Computed values

ordered CdS0.75Se0.25 (space group Pmm2, No. 25) | PBEsol (remark: doubtful: two programs disagree under PBEsol) | long-wavelength index of refraction (isotropic average) 2.615 [measured: CdS0.75Se0.25 (alloy, P63mc): refractive index 2.32 (film, transmission)]